Computed values

Cl_{S} in Janus SnSSe in P3m1, No. 156 (1/9 substitution) was studied in r²SCAN+D3(BJ), where its computed largest gap near EF equals 1.003 eV and its computed ε(lowest unoccupied) − ε(highest occupied) equals 0.000 eV. When SnSSe (alloy, P-3m1) is measured, the band gap is 1.59 eV (nanostructure, diffuse reflectance). Within PBEsol, ilmenite-type ZnTiO3 is found to have a computed largest gap near EF of 3.082 eV and a computed ε(lowest unoccupied) − ε(highest occupied) of 3.082 eV. In experiments on ZnTiO3 (R-3), the band gap is 3.06 eV.